Q: What does HSE06 hybrid DFT give for TiSn3S4Se4 [#6] (+3% uniaxial strain along [010], other dimensions held)?
A: The theoretical electronic band gap is 0.46 eV.

Q: What does DFT-LDA give for ordered Si3.5Ge0.5C3 [#160] (at 1 GPa)?
A: The theoretical electronic band gap is 0.00 eV.

Task: estimate the GW (G₀W₀@r2SCAN) result for BeZnSiGeAs4 [#5] (I-4 order).
Answer: theoretical electronic band gap 1.37 eV

Q: What does HSE06 hybrid DFT give for As2TeO6 [#41]?
A: The theoretical electronic band gap is 1.95 eV.

Q: What does DD-r2SCANH give for C6H2I2N2O [#19]?
A: The theoretical electronic band gap is 3.53 eV.

Task: estimate the HSE06 hybrid DFT result for Cs4Au2PBi [#38].
Answer: theoretical electronic band gap 1.51 eV

Q: What does mBEEF give for CaIrO3 [#182] (at 4 GPa)?
A: The theoretical electronic band gap is 0.00 eV.
Experimentally, CaIrO3 (post-perovskite, Cmcm) at ambient pressure has a band gap of 0.34 eV (resistivity).

Task: estimate the DFT (PBEsol) result for RbMnS2 [#119] (remark: not the ground state).
Answer: theoretical electronic band gap 0.00 eV

Task: estimate the evGW0@r2SCAN result for S [#154] (at 1 GPa).
Answer: theoretical electronic band gap 3.89 eV
Experiment gives S (Fddd) at ambient pressure a band gap of 2.5 eV.

Task: estimate the HSE06 hybrid DFT result for Y2WMoSi2C [#8] (-1% uniaxial strain along [001]).
Answer: theoretical electronic band gap 0.00 eV

Q: What does DD-RSH-CAM give for IrC6N6H3 [#162]?
A: The theoretical electronic band gap is 9.30 eV.

Task: estimate the B3PW91 result for HfHgS2 [#166].
Answer: theoretical electronic band gap 1.06 eV